First-principles data

According to r2SCAN, InAuMg2S4 (space group No. 121) (biaxially strained by +3% in the (001) plane) has a calculated band gap of 1.50 eV. At the r2SCAN level, RePd6Au2 (space group C2/m) (+1% biaxial strain in the (010) plane, other dimensions held) shows a calculated band gap of 0.00 eV. At the HSE06 level, Sn2SrBa2O7 (space group No. 139) (under 10 GPa pressure) shows a calculated band gap of 4.55 eV. According to r2SCAN, kesterite ZnCu2GeS4 (space group No. 82) (-3% strain applied along the [110] axis) has a calculated band gap of 1.08 eV. In experiments on unstrained ZnCu2GeS4 (I-4), the band gap is 2.07 eV (300 K, optical transmission).